Relaxed structures from a DFT study of In on Ti's site in BaTiO3 (R3m)

They can include metastable forms and reference structures, such as a clean host or a free molecule. Learned potentials proposed many of the starting structures, and made any amorphous part.

A periodic cell (Ba12InO36Ti11, charge -1), relaxed in r2SCAN:
60
Lattice="-5.6797 6.5584 -4.6628 2.8399 8.198 4.6628 5.6797 6.5584 -4.6628" pbc="T T T"
O -2.825 9.844 -6.982
O 1.524 12.273 -7.032
Ba -0.023 9.82 -6.937
Ti 2.778 8.14 -5.757
In -0.013 13.124 -5.788
Ti -2.934 8.15 -5.748
O -2.804 6.589 -4.659
O 2.85 6.592 -4.67
O -4.203 9.029 -4.653
O 1.459 18.829 -4.661
Ba -0.014 6.548 -4.596
Ba 5.645 6.547 -4.627
O -1.376 9.018 -4.589
O 1.477 8.997 -4.64
O 4.297 9.061 -4.626
Ba 2.825 11.46 -4.605
O 1.524 14.006 -4.565
O 2.875 16.445 -4.636
O 0.038 11.381 -4.547
Ti 5.585 9.85 -3.459
Ti 2.767 4.88 -3.382
Ti -0.089 9.832 -3.448
Ti 2.777 14.731 -3.376
O 4.191 5.695 -2.39
O 5.705 8.314 -2.374
O -2.809 3.313 -2.332
Ba -0.027 3.268 -2.282
O 1.446 5.719 -2.313
O -1.368 5.761 -2.272
Ba -2.849 8.204 -2.292
O 0.04 8.186 -2.275
Ba 2.803 8.191 -2.282
O -1.376 10.632 -2.293
O -4.204 10.692 -2.288
O 1.479 10.673 -2.255
O 4.297 10.679 -2.323
Ba -0.025 13.096 -2.275
Ba 5.656 13.109 -2.276
O -2.826 13.15 -2.283
O 2.871 13.171 -2.301
O 1.475 15.593 -2.299
O 4.302 15.614 -2.292
O -1.381 15.605 -2.249
Ti -0.1 6.558 -1.115
Ti -2.935 11.425 -1.084
Ti 2.774 11.43 -1.072
O 0.034 4.944 0.026
O -1.37 7.373 0.023
O 2.852 9.897 0.031
O -1.364 12.317 0.033
O 1.464 12.315 0.012
O 4.289 12.306 0.031
Ba 2.809 4.91 0.054
O 1.443 7.399 0.072
O 4.186 7.458 0.121
Ba -0.016 9.816 0.05
Ba 5.647 9.841 0.057
Ti 2.768 8.118 1.228
Ti -0.064 13.043 1.211
O 1.444 9.036 2.376

A periodic cell (Ba12InO36Ti11, charge +1), relaxed in r2SCAN with forces of up to 0.24 eV/Å left:
60
Lattice="-5.6797 6.5584 -4.6628 2.8399 8.198 4.6628 5.6797 6.5584 -4.6628" pbc="T T T"
O 1.575 12.128 -6.955
O -2.854 9.795 -6.942
O 2.902 9.759 -6.922
O 1.469 17.244 -6.924
In 0.133 13.178 -5.999
Ti 2.729 8.283 -5.797
O 2.812 6.53 -4.61
Ba 0.006 6.554 -4.645
O 4.27 9.02 -4.615
O 1.422 9.088 -4.634
O -1.332 9.152 -4.583
Ba 2.88 11.484 -4.607
O 1.54 13.998 -4.568
O 4.281 13.982 -4.594
Ba 0.014 16.409 -4.643
O 2.871 16.407 -4.559
O -2.788 6.55 -4.538
O -1.355 13.669 -4.472
O -0.673 12.249 -4.335
Ti 5.641 9.784 -3.565
Ti 2.897 14.793 -3.572
Ti -0.052 9.694 -3.268
O 4.198 5.684 -2.401
O 5.655 8.359 -2.352
O 1.37 10.677 -2.369
O 1.38 5.751 -2.268
Ba -2.825 8.203 -2.343
O 0.016 8.188 -2.273
Ba 2.832 8.195 -2.294
O 4.226 10.678 -2.292
Ba 5.662 13.112 -2.304
Ba 2.82 18.009 -2.344
O -1.361 5.749 -2.247
O -1.409 10.59 -2.216
O -2.811 13.07 -2.224
O 2.865 13.093 -2.242
O -1.362 15.562 -2.23
O 1.427 15.613 -2.226
O 4.301 15.594 -2.245
Ba 0.079 13.177 -2.144
Ti 0.002 16.406 -1.253
Ti -0.012 6.428 -1.163
Ti -2.865 11.474 -1.224
Ti 2.923 11.548 -1.193
Ba 2.687 4.838 -0.012
O -0.05 4.935 0.042
O 4.239 12.245 0.028
O 7.072 12.28 0.036
Ba -2.825 14.748 -0.023
O 1.385 2.473 0.054
O 1.451 7.347 0.091
O 2.934 9.646 0.063
Ba 0.025 9.846 0.065
O 1.463 12.24 0.067
O -1.357 12.301 0.072
Ti 0.001 13.106 1.111
Ti 5.742 13.162 1.12
Ti 2.695 8.186 1.24
Ba 2.848 11.441 2.31
O 1.467 8.957 2.385

A periodic cell (Ba12InO36Ti11, charge +1), relaxed in r2SCAN with forces of up to 0.17 eV/Å left:
60
Lattice="-5.6797 6.5584 -4.6628 2.8399 8.198 4.6628 5.6797 6.5584 -4.6628" pbc="T T T"
Ba -0.043 13.119 -9.197
O 1.518 12.255 -7.039
Ba -0.047 9.821 -6.934
Ti 2.709 8.173 -5.76
In -0.006 13.086 -5.831
Ti -2.841 8.17 -5.639
O -2.826 6.581 -4.665
O 2.845 6.63 -4.689
O 1.447 9.031 -4.667
Ba -0.009 6.539 -4.625
O -4.21 8.991 -4.643
O -1.401 8.982 -4.587
O 4.311 9.098 -4.641
Ba -2.861 11.36 -4.585
Ba 2.806 11.487 -4.593
O 2.857 16.429 -4.638
O 1.441 18.826 -4.64
O -0.024 11.407 -4.531
O 1.414 14.015 -4.546
Ti 2.759 4.872 -3.364
Ti -0.06 9.872 -3.389
Ti 5.576 9.869 -3.448
Ti 2.748 14.743 -3.368
O 4.166 5.706 -2.38
Ba 2.814 8.25 -2.432
O -2.809 3.295 -2.339
Ba -0.014 3.293 -2.259
O 2.828 3.297 -2.316
O -1.419 5.741 -2.298
O 1.401 5.722 -2.323
Ba -2.873 8.21 -2.254
O 0.068 8.169 -2.252
O 5.665 8.325 -2.329
O -1.382 10.614 -2.288
O -4.215 10.703 -2.281
O 1.443 10.662 -2.27
O 4.281 10.693 -2.329
Ba 5.628 13.097 -2.252
O 2.857 13.187 -2.332
O -1.357 15.591 -2.281
O 1.468 15.597 -2.291
O 4.279 15.621 -2.302
Ba 0.013 13.075 -2.23
O -2.808 13.196 -2.198
Ti -0.17 6.478 -1.249
Ti -2.957 11.424 -1.052
Ti 2.79 11.427 -1.033
O 2.266 7.342 -0.072
O 0.078 4.997 0.027
O -1.277 7.375 0.014
O 3.787 7.399 -0.018
Ba -0.019 9.817 0.033
O -1.382 12.28 0.04
O 1.444 12.329 0.005
O 4.276 12.332 0.01
Ba 5.649 9.88 0.056
O 2.858 9.959 0.071
Ti -0.091 12.993 1.19
Ti 2.861 8.267 1.561
O 1.403 9.023 2.348

A periodic cell (Ba12InO36Ti11, charge +1), relaxed in r2SCAN with forces of up to 0.14 eV/Å left:
60
Lattice="-5.6797 6.5584 -4.6628 2.8399 8.198 4.6628 5.6797 6.5584 -4.6628" pbc="T T T"
Ba 0.022 13.13 -9.273
O 1.512 12.261 -7.041
Ba 0.028 9.804 -6.92
In -0.004 13.113 -5.772
Ti -2.793 8.206 -5.649
O -2.832 6.605 -4.676
O 4.279 9.031 -4.652
O -4.232 9.055 -4.654
Ba 0 6.562 -4.592
O 2.819 6.573 -4.648
O -1.436 9.004 -4.646
O 1.427 8.996 -4.601
Ba -2.778 11.414 -4.573
Ba 2.766 11.423 -4.573
O 1.525 14.008 -4.551
O 4.282 13.99 -4.57
Ba 0.03 16.392 -4.629
O 2.85 16.472 -4.643
O 1.42 18.86 -4.647
O -0.01 11.371 -4.539
Ti 5.624 9.855 -3.458
Ti 0.078 9.794 -3.41
Ti 2.767 14.724 -3.343
O 4.19 5.712 -2.395
Ba 2.92 8.276 -2.354
O 5.69 8.318 -2.374
O -2.832 3.296 -2.336
Ba -0.01 3.274 -2.252
O 2.813 3.342 -2.342
O -1.42 5.715 -2.349
Ba -2.899 8.221 -2.298
O -0.13 8.239 -2.315
O 1.421 10.632 -2.27
O -4.235 10.708 -2.306
O -1.438 10.681 -2.265
O 4.277 10.69 -2.283
Ba 0.032 13.082 -2.261
Ba 5.669 13.087 -2.277
O 2.852 13.167 -2.282
O -1.413 15.613 -2.272
O 1.448 15.612 -2.283
O 4.289 15.614 -2.267
O 1.463 6.093 -1.836
Ti -2.794 11.362 -1.165
Ti -0.341 6.506 -1.088
Ti 5.674 16.298 -1.126
Ti 2.836 11.452 -1.011
O 1.503 6.978 -0.592
O -0.129 4.948 0.03
Ba -0.001 9.824 0.039
O 2.812 9.86 0.041
O -1.394 12.31 0.007
O 1.45 12.29 0.004
O 4.184 7.476 0.116
O 4.229 12.34 0.089
Ti 5.864 12.999 1.139
Ti -0.078 13.015 1.214
Ti 3.03 8.244 1.364
O 2.803 6.634 2.328
O 1.393 9 2.314

A periodic cell (Ba26InO78Ti25, charge -1), relaxed in r2SCAN:
130
Lattice="-2.8399 11.4772 -4.6628 -8.5196 -1.6396 -9.3255 -5.6797 6.5584 9.3255" pbc="T T T"
O -9.903 8.931 -11.534
O -9.996 4.084 -11.433
In -11.434 9.813 -10.332
Ba -8.579 8.16 -9.186
O -8.587 3.257 -9.115
O -10.034 5.708 -9.091
O -7.171 10.657 -9.094
O -11.434 8.084 -9.041
O -12.936 10.682 -9.046
O -9.932 10.683 -9.048
Ti -8.588 1.574 -8.099
Ti -11.425 6.488 -8.077
Ti -8.556 11.479 -8.078
O -8.592 0.104 -6.87
Ba -8.586 4.889 -6.86
Ba -5.751 9.811 -6.855
O -10.05 2.475 -6.772
O -7.13 2.477 -6.774
O -11.441 4.875 -6.755
O -5.742 4.88 -6.765
O -7.189 7.363 -6.772
Ba -11.425 9.815 -6.831
O -8.579 9.79 -6.763
O -12.836 12.295 -6.76
O -10.029 12.298 -6.754
O -9.979 7.357 -6.749
Ti -11.433 3.244 -5.766
Ti -5.751 3.255 -5.774
Ti -8.568 8.18 -5.762
Ti -11.458 13.105 -5.759
Ba -8.589 1.63 -4.521
Ba -11.424 6.535 -4.525
Ba -5.755 6.537 -4.529
O -4.359 8.985 -4.474
O -5.773 11.432 -4.474
Ba -14.269 11.46 -4.517
Ba -8.592 11.451 -4.526
Ba -2.911 11.451 -4.519
O -15.663 13.908 -4.472
O -5.735 1.611 -4.435
O -9.986 4.084 -4.433
O -7.193 4.087 -4.434
O -4.305 4.097 -4.435
O -8.587 6.5 -4.432
O -12.831 9.006 -4.437
O -10.04 9.007 -4.436
O -7.174 8.987 -4.448
O -11.431 11.417 -4.434
O -12.841 13.912 -4.45
O -9.982 13.93 -4.427
Ti -8.594 4.896 -3.438
Ti -2.912 4.891 -3.441
Ti -11.434 9.806 -3.434
Ti -5.722 9.829 -3.435
Ti -14.309 14.74 -3.431
Ba -11.43 3.26 -2.188
Ba -5.754 3.257 -2.19
Ba -14.268 8.177 -2.194
Ba -8.588 8.174 -2.205
Ba -2.907 8.167 -2.196
O -4.442 10.569 -2.209
Ba -11.441 13.092 -2.203
Ba -5.758 13.089 -2.201
O -4.31 0.818 -2.112
O -8.591 3.231 -2.11
O -2.919 3.231 -2.113
O -12.829 5.729 -2.106
O -10.028 5.732 -2.115
O -7.15 5.716 -2.097
O -4.354 5.727 -2.1
O -11.422 8.146 -2.115
O -5.767 8.121 -2.109
O -12.871 10.63 -2.107
O -10.002 10.649 -2.099
O -7.228 10.646 -2.11
O -14.255 13.04 -2.11
O -8.594 13.071 -2.099
O -12.794 15.57 -2.109
Ti -2.901 1.615 -1.107
Ti -11.435 6.526 -1.112
Ti -5.751 6.529 -1.111
Ti -14.272 11.42 -1.1
Ti -8.601 11.453 -1.114
Ba -8.595 4.886 0.134
Ba -2.905 4.883 0.135
Ba -11.438 9.812 0.132
Ba -5.765 9.804 0.136
Ba -8.602 14.737 0.135
O -4.353 2.449 0.235
O -1.482 2.46 0.19
O -11.41 4.875 0.189
O -5.753 4.866 0.234
O -4.314 7.347 0.238
O -12.857 7.379 0.189
O -9.985 7.369 0.231
O -7.194 7.37 0.232
O -8.591 9.79 0.23
O -12.824 12.291 0.228
O -10.038 12.285 0.228
O -7.17 12.294 0.232
O -11.431 14.709 0.229
O -5.771 14.726 0.23
Ti -5.756 3.253 1.223
Ti -8.592 8.173 1.219
Ti -11.429 13.086 1.222
Ti -5.797 13.113 1.245
Ba -11.427 6.533 2.462
Ba -5.754 6.532 2.472
Ba -8.597 11.453 2.47
O -9.983 13.923 2.547
O -7.181 4.095 2.567
O -4.308 4.089 2.564
O -8.587 6.516 2.559
O -10.029 9.01 2.559
O -7.149 9.01 2.56
O -4.364 9.001 2.573
O -5.764 11.431 2.569
O -7.199 13.921 2.553
O -8.592 16.348 2.56
Ti -8.593 4.896 3.552
Ti -5.751 9.813 3.551
Ti -8.602 14.737 3.557
Ba -8.584 8.181 4.796
O -7.142 5.733 4.895
O -4.358 5.735 4.896
O -5.755 8.153 4.896
O -7.197 10.648 4.893
O -8.594 13.07 4.893
Ti -5.752 6.534 5.881
O -7.193 7.369 7.222

A periodic cell (Ba26InO78Ti25, charge +1), relaxed in r2SCAN with forces of up to 0.14 eV/Å left:
130
Lattice="-2.8399 11.4772 -4.6628 -8.5196 -1.6396 -9.3255 -5.6797 6.5584 9.3255" pbc="T T T"
O -9.842 8.944 -11.585
O -9.945 4.112 -11.453
In -11.384 9.785 -10.418
Ba -8.538 8.181 -9.214
O -7.161 10.656 -9.155
O -8.538 3.286 -9.139
O -9.973 5.75 -9.131
O -11.426 8.139 -9.069
O -9.998 10.723 -9.071
O -14.227 13.227 -9.11
Ti -8.538 1.596 -8.127
Ti -11.363 6.467 -8.081
Ti -8.568 11.521 -8.101
O -8.587 0.114 -6.867
Ba -8.544 4.912 -6.888
Ba -5.731 9.851 -6.898
O -10.015 2.512 -6.797
O -7.093 2.494 -6.809
O -11.402 4.945 -6.815
O -5.687 4.895 -6.802
O -12.86 7.417 -6.775
O -9.928 7.379 -6.795
O -7.12 7.374 -6.829
Ba -11.355 9.802 -6.831
O -8.537 9.801 -6.808
O -12.75 12.289 -6.84
O -9.949 12.305 -6.798
Ti -5.708 3.281 -5.813
Ti -8.511 8.208 -5.802
Ti -11.359 3.203 -5.714
Ti -11.31 13.205 -5.684
Ba -11.375 6.547 -4.566
Ba -5.715 6.556 -4.556
Ba -8.55 11.474 -4.582
Ba -2.88 11.488 -4.558
O -5.705 1.617 -4.475
Ba -8.54 1.686 -4.543
O -9.943 4.133 -4.474
O -7.149 4.1 -4.473
O -4.26 4.117 -4.478
O -8.528 6.524 -4.471
O -12.796 9.022 -4.46
O -10 9.024 -4.479
O -7.123 8.989 -4.509
O -4.285 8.989 -4.537
O -11.386 11.432 -4.475
O -5.738 11.433 -4.509
O -15.598 13.925 -4.518
O -12.77 13.906 -4.515
O -9.96 13.919 -4.471
Ba -14.226 11.485 -4.444
Ti -8.529 4.938 -3.478
Ti -2.871 4.915 -3.478
Ti -11.417 9.813 -3.488
Ti -14.266 14.765 -3.461
Ti -5.761 9.904 -3.42
O -4.392 10.564 -2.276
Ba -5.714 13.158 -2.331
O -4.271 0.836 -2.162
Ba -11.379 3.346 -2.19
Ba -5.699 3.286 -2.226
O -5.723 8.11 -2.152
Ba -14.233 8.193 -2.209
Ba -8.545 8.158 -2.247
Ba -2.866 8.176 -2.213
O -9.976 10.65 -2.158
O -7.177 10.607 -2.199
Ba -11.395 13.129 -2.217
O -12.739 15.586 -2.155
O -8.533 3.237 -2.133
O -2.882 3.254 -2.149
O -7.112 5.718 -2.138
O -4.306 5.729 -2.135
O -12.788 5.765 -2.132
O -9.983 5.761 -2.146
O -11.379 8.177 -2.142
O -12.821 10.652 -2.134
O -8.502 13.038 -2.081
O -14.194 13.068 -2.139
Ti -2.866 1.653 -1.169
Ti -5.692 6.539 -1.158
Ti -11.389 6.559 -1.152
Ti -8.655 11.386 -1.201
Ti -14.225 11.439 -1.118
O -1.43 2.491 0.15
Ba -8.551 4.932 0.113
Ba -2.848 4.913 0.124
Ba -5.701 9.69 0.119
Ba -11.406 9.826 0.119
O -6.388 12.246 0.053
O -4.866 12.265 0.076
Ba -8.547 14.778 0.11
O -4.332 2.472 0.187
O -11.355 4.898 0.165
O -5.721 4.868 0.203
O -4.266 7.343 0.191
O -12.82 7.399 0.182
O -9.941 7.419 0.198
O -7.164 7.379 0.203
O -8.502 9.858 0.182
O -12.721 12.307 0.191
O -9.868 12.293 0.199
O -11.359 14.722 0.191
Ti -5.667 3.33 1.231
Ti -8.554 8.181 1.193
Ti -11.373 13.123 1.203
Ti -5.696 13.256 1.619
Ba -11.392 6.559 2.438
O -7.132 4.103 2.528
O -4.291 4.1 2.513
O -8.547 6.549 2.519
Ba -5.7 6.547 2.451
O -9.985 9.033 2.518
O -7.106 9.063 2.53
Ba -8.559 11.456 2.481
O -9.927 13.945 2.514
O -7.158 13.93 2.476
O -8.545 16.385 2.519
O -5.705 11.549 2.589
Ti -8.569 4.921 3.525
Ti -5.712 9.793 3.565
Ti -8.668 14.824 3.611
Ba -8.561 8.191 4.761
O -5.729 8.211 4.849
O -7.1 5.76 4.863
O -4.331 5.794 4.859
O -7.16 10.675 4.878
O -8.544 13.1 4.854
Ti -5.715 6.55 5.853
O -7.159 7.394 7.185

A periodic cell (Ba12InO36Ti11, charge +1), relaxed in HSE06 with forces of up to 0.11 eV/Å left:
60
Lattice="-5.6797 6.5584 -4.6628 2.8399 8.198 4.6628 5.6797 6.5584 -4.6628" pbc="T T T"
Ba -0.06 13.115 -9.176
O 1.525 12.251 -7.042
Ba -0.065 9.81 -6.928
Ti 2.678 8.14 -5.778
In -0.005 13.083 -5.838
Ti -2.863 8.155 -5.619
O -2.822 6.603 -4.677
O 2.849 6.648 -4.708
O 1.468 9.022 -4.687
Ba -0.021 6.534 -4.616
O -4.185 8.994 -4.649
O -1.397 8.987 -4.594
O 4.34 9.118 -4.623
Ba -2.87 11.37 -4.583
Ba 2.792 11.471 -4.586
O 2.859 16.441 -4.647
O 1.452 18.82 -4.642
O -0.016 11.394 -4.526
O 1.413 14.018 -4.546
Ti -0.08 9.881 -3.404
Ti 5.545 9.87 -3.45
Ti 2.709 14.734 -3.368
Ti 2.731 4.861 -3.343
O 4.16 5.707 -2.39
Ba 2.8 8.236 -2.435
Ba -0.024 3.286 -2.25
O 2.822 3.316 -2.335
O -1.416 5.74 -2.295
O 1.4 5.708 -2.337
Ba -2.882 8.22 -2.251
O 5.677 8.338 -2.335
O -1.352 10.594 -2.305
O -4.187 10.724 -2.266
O 1.454 10.666 -2.265
O 4.291 10.703 -2.341
O 2.853 13.212 -2.348
O -1.355 15.6 -2.279
O 1.481 15.6 -2.307
O 4.286 15.626 -2.304
O 0.08 8.146 -2.248
Ba 0.01 13.064 -2.209
Ba 5.603 13.095 -2.247
O -2.792 13.207 -2.176
Ti -0.199 6.479 -1.253
Ti -2.989 11.42 -1.034
Ti 2.769 11.414 -1.016
O 2.347 7.358 -0.065
O 0.089 4.998 0.024
O -1.274 7.366 -0.003
O 3.812 7.429 0.003
Ba -0.039 9.799 0.029
O -1.36 12.282 0.05
O 1.446 12.334 -0.001
O 4.286 12.342 0.006
Ba 5.628 9.88 0.057
O 2.863 9.991 0.057
Ti -0.106 12.963 1.206
Ti 2.873 8.24 1.594
O 1.42 9.016 2.336
O 0.039 11.496 2.308

A periodic cell (Ba12InO36Ti11, charge -1), relaxed in HSE06 with forces of up to 0.14 eV/Å left:
60
Lattice="-5.6797 6.5584 -4.6628 2.8399 8.198 4.6628 5.6797 6.5584 -4.6628" pbc="T T T"
O -2.819 9.857 -6.987
O 1.53 12.276 -7.035
Ba -0.041 9.816 -6.936
In -0.023 13.128 -5.798
Ti -2.969 8.132 -5.742
O -2.794 6.609 -4.666
O 2.851 6.609 -4.686
O -4.181 9.027 -4.66
O 1.489 18.818 -4.673
Ba -0.026 6.543 -4.593
Ba 5.622 6.539 -4.62
O -1.35 9.024 -4.579
O 1.494 8.996 -4.65
O 4.316 9.081 -4.612
Ba 2.804 11.451 -4.602
O 1.524 14.008 -4.565
O 2.889 16.453 -4.649
O 0.047 11.378 -4.539
Ti -0.107 9.833 -3.474
Ti 5.547 9.849 -3.465
Ti 2.739 4.862 -3.357
Ti 2.743 14.717 -3.379
O -2.805 3.336 -2.35
O 4.187 5.696 -2.396
O 5.713 8.328 -2.371
Ba -0.044 3.256 -2.27
O 1.458 5.704 -2.322
O -1.356 5.767 -2.26
Ba -2.867 8.208 -2.296
O 0.057 8.165 -2.263
Ba 2.783 8.179 -2.283
O -1.342 10.618 -2.309
O -4.173 10.702 -2.279
O 4.316 10.683 -2.331
Ba -0.039 13.088 -2.264
Ba 5.642 13.096 -2.269
O -2.819 13.167 -2.287
O 2.88 13.199 -2.319
O 1.496 15.596 -2.319
O 4.318 15.625 -2.292
O 1.514 10.687 -2.239
O -1.362 15.621 -2.233
Ti -0.14 6.561 -1.126
Ti -2.96 11.41 -1.079
Ti 2.753 11.414 -1.05
Ti 5.589 16.299 -1.111
O 0.041 4.946 0.032
O -1.358 7.367 0.01
Ba -0.027 9.803 0.044
O 2.857 9.916 0.029
O -1.337 12.328 0.038
O 1.485 12.321 0.01
O 4.314 12.316 0.04
Ba 2.788 4.906 0.057
O 1.464 7.412 0.099
O 4.19 7.469 0.135
Ba 5.627 9.839 0.064
Ti 2.756 8.089 1.224
Ti -0.093 13.025 1.213
O 1.451 9.046 2.382

A periodic cell (Ba12InO36Ti11, net moment 1 μB), relaxed in HSE06 with forces of up to 0.15 eV/Å left:
60
Lattice="-5.6797 6.5584 -4.6628 2.8399 8.198 4.6628 5.6797 6.5584 -4.6628" pbc="T T T"
O 1.525 12.262 -7.009
In -0.022 13.107 -5.781
Ti -2.97 8.132 -5.738
O -2.794 6.609 -4.662
O 2.838 6.64 -4.683
O -4.187 9.024 -4.655
O 2.938 16.479 -4.74
O 1.456 18.839 -4.66
Ba -0.018 6.502 -4.615
Ba 5.633 6.546 -4.61
O -1.352 9.005 -4.602
O 1.426 9.043 -4.615
O 4.302 9.089 -4.603
Ba 2.81 11.45 -4.595
O 1.528 14.005 -4.575
O -0.056 11.401 -4.429
Ti 0.024 9.688 -3.587
Ti 2.733 4.863 -3.354
Ti 5.542 9.833 -3.439
Ti 2.762 14.695 -3.394
O 4.186 5.696 -2.387
O 5.703 8.322 -2.365
O 1.511 15.604 -2.354
O -2.808 3.331 -2.331
Ba -0.035 3.265 -2.27
O 2.85 3.306 -2.32
O 1.447 5.734 -2.317
O -1.357 5.785 -2.257
Ba -2.875 8.183 -2.306
O 0.021 8.234 -2.274
Ba 2.798 8.166 -2.29
O -4.208 10.725 -2.294
O -1.38 10.658 -2.288
O 4.31 10.681 -2.318
O -2.807 13.147 -2.282
Ba 5.627 13.091 -2.28
O 2.878 13.196 -2.321
O 4.32 15.639 -2.293
Ba 2.803 18.002 -2.317
O 1.528 10.68 -2.219
Ba 0.004 13.113 -2.241
O -1.367 15.611 -2.231
Ti 5.671 16.264 -1.182
Ti -0.148 6.528 -1.11
Ti -3.013 11.477 -1.1
Ti 2.756 11.393 -1.049
Ba 2.777 4.889 0.024
O 0.023 4.972 0.016
O -1.359 7.379 0.018
Ba 0.001 9.809 0.049
O 1.484 12.309 0.02
O 4.313 12.322 0.048
O 1.475 7.426 0.109
O 4.19 7.47 0.135
Ba 5.634 9.842 0.07
O 2.862 9.895 0.06
O -1.345 12.347 0.053
Ti 2.8 8.086 1.183
Ti -0.096 13.019 1.215
O 1.417 9.057 2.414

A periodic cell (Ba12InO36Ti11, charge +1), relaxed in DD-RSH-CAM with forces of up to 0.20 eV/Å left:
60
Lattice="-5.6797 6.5584 -4.6628 2.8399 8.198 4.6628 5.6797 6.5584 -4.6628" pbc="T T T"
O 1.524 12.242 -7.046
Ba -0.068 9.811 -6.928
Ti 2.672 8.14 -5.786
In -0.002 13.081 -5.842
Ti -2.868 8.154 -5.623
O -2.823 6.612 -4.681
O 2.846 6.657 -4.712
O 1.469 9.016 -4.689
Ba -0.024 6.53 -4.621
O -4.18 8.998 -4.649
O -1.397 8.99 -4.594
O 4.343 9.123 -4.614
Ba -2.875 11.372 -4.581
Ba 2.789 11.469 -4.581
O 2.856 16.444 -4.647
O 1.455 18.818 -4.638
Ba 5.615 6.558 -4.502
O -0.014 11.386 -4.527
O 1.418 14.02 -4.549
Ti 5.543 9.871 -3.453
Ti -0.086 9.876 -3.418
Ti 2.702 14.739 -3.373
Ti 2.726 4.859 -3.346
O 4.152 5.71 -2.387
Ba 2.797 8.234 -2.431
O 2.85 13.224 -2.354
Ba -0.026 3.283 -2.253
O 2.819 3.325 -2.336
O -1.422 5.731 -2.302
O 1.397 5.707 -2.337
Ba -2.89 8.223 -2.254
O 5.677 8.342 -2.34
O -1.345 10.586 -2.311
O -4.181 10.735 -2.256
O 1.457 10.665 -2.261
O 4.293 10.704 -2.342
O -1.36 15.606 -2.264
O 1.478 15.601 -2.312
O 4.286 15.627 -2.304
O 0.074 8.133 -2.25
Ba 0.014 13.056 -2.205
Ba 5.594 13.095 -2.244
O -2.789 13.211 -2.162
Ti -0.207 6.47 -1.267
Ti -2.987 11.425 -1.029
Ti 2.767 11.41 -1.025
O 0.082 4.997 0.02
O -1.275 7.358 -0.02
O 2.392 7.365 -0.048
O 3.844 7.438 0.032
Ba -0.041 9.796 0.023
O 2.867 10.001 0.049
O 1.444 12.329 -0.005
O 4.286 12.347 0.01
Ba 5.623 9.882 0.056
O -1.355 12.28 0.056
Ti -0.101 12.957 1.207
Ti 2.88 8.235 1.605
O 1.427 9.011 2.337
O 0.035 11.493 2.308

A periodic cell (Ba12InO36Ti11, charge -1), relaxed in DD-RSH-CAM with forces of up to 0.12 eV/Å left:
60
Lattice="-5.6797 6.5584 -4.6628 2.8399 8.198 4.6628 5.6797 6.5584 -4.6628" pbc="T T T"
O 1.53 12.273 -7.039
Ba -0.044 9.819 -6.937
In -0.024 13.126 -5.795
Ti -2.971 8.129 -5.736
O -2.798 6.614 -4.672
O 2.845 6.617 -4.694
O -4.175 9.025 -4.666
O 1.493 8.993 -4.655
O 2.889 16.458 -4.656
O 1.496 18.813 -4.679
Ba -0.031 6.544 -4.591
Ba 5.615 6.537 -4.617
O -1.35 9.026 -4.578
O 4.319 9.085 -4.607
Ba 2.804 11.448 -4.598
O 1.526 14.01 -4.561
O 0.048 11.373 -4.534
Ti -0.111 9.835 -3.473
Ti 5.542 9.853 -3.457
Ti 2.739 14.714 -3.374
Ti 2.733 4.855 -3.347
O -2.806 3.344 -2.36
O 4.181 5.697 -2.397
O 5.713 8.33 -2.371
Ba -0.051 3.253 -2.264
O 2.854 3.301 -2.332
O 1.459 5.698 -2.332
O -1.355 5.768 -2.26
Ba -2.868 8.204 -2.296
O 0.058 8.162 -2.266
Ba 2.784 8.177 -2.284
O -1.338 10.613 -2.314
O -4.166 10.705 -2.281
O 4.326 10.683 -2.335
Ba -0.037 13.084 -2.265
Ba 5.644 13.096 -2.267
O -2.819 13.174 -2.292
O 2.881 13.208 -2.322
O 1.499 15.596 -2.325
O 4.319 15.628 -2.292
O 1.521 10.689 -2.233
O -1.359 15.621 -2.23
Ti -0.146 6.56 -1.122
Ti -2.962 11.407 -1.071
Ti 5.587 16.293 -1.109
Ti 2.75 11.416 -1.038
O 0.041 4.945 0.031
O -1.353 7.364 0.003
Ba -0.027 9.802 0.044
O 2.859 9.925 0.024
O -1.333 12.331 0.037
O 1.486 12.32 0.006
O 4.315 12.316 0.04
Ba 2.791 4.907 0.054
O 1.468 7.413 0.101
O 4.186 7.471 0.14
Ba 5.629 9.837 0.064
Ti 2.758 8.085 1.23
Ti -0.093 13.022 1.22
O 1.447 9.046 2.382

A periodic cell (Ba12InO36Ti11, net moment 1 μB), relaxed in DD-RSH-CAM with forces of up to 0.14 eV/Å left:
60
Lattice="-5.6797 6.5584 -4.6628 2.8399 8.198 4.6628 5.6797 6.5584 -4.6628" pbc="T T T"
O 1.526 12.264 -7.017
In -0.024 13.101 -5.78
Ti -2.972 8.128 -5.728
O -2.794 6.612 -4.67
O 2.835 6.648 -4.692
O -4.177 9.021 -4.659
O 2.927 16.491 -4.741
O 1.449 18.841 -4.66
Ba -0.022 6.498 -4.617
Ba 5.628 6.546 -4.605
O -1.344 9.005 -4.605
O 1.43 9.039 -4.618
O 4.308 9.095 -4.595
Ba 2.816 11.453 -4.596
O 1.532 14.005 -4.575
O -0.042 11.389 -4.433
Ti 0.03 9.687 -3.602
Ti 5.537 9.834 -3.428
Ti 2.758 14.696 -3.39
Ti 2.729 4.853 -3.345
O 4.18 5.696 -2.388
O 5.701 8.326 -2.365
O 1.513 15.598 -2.36
O -2.809 3.338 -2.34
Ba -0.038 3.265 -2.262
O 2.843 3.31 -2.324
O 1.45 5.73 -2.322
O -1.354 5.788 -2.258
Ba -2.877 8.18 -2.307
O 0.022 8.239 -2.283
Ba 2.798 8.159 -2.285
O -4.206 10.73 -2.29
O -1.378 10.657 -2.289
O 4.317 10.678 -2.318
O -2.809 13.149 -2.285
Ba 5.625 13.092 -2.283
O 2.88 13.206 -2.331
O 4.325 15.641 -2.296
Ba 2.798 18.004 -2.317
O 1.538 10.681 -2.216
Ba 0.008 13.112 -2.241
O -1.363 15.614 -2.226
Ti 5.666 16.259 -1.179
Ti -0.153 6.529 -1.108
Ti -3.026 11.475 -1.082
Ti 2.754 11.389 -1.035
Ba 2.776 4.888 0.021
O 0.024 4.978 0.012
O -1.355 7.383 0.007
Ba 0 9.805 0.05
O 1.484 12.303 0.015
O 4.311 12.32 0.048
O 1.48 7.43 0.113
O 4.186 7.469 0.141
Ba 5.634 9.834 0.078
O 2.863 9.901 0.056
O -1.344 12.349 0.054
Ti 2.801 8.075 1.196
Ti -0.101 13.016 1.223
O 1.413 9.062 2.414
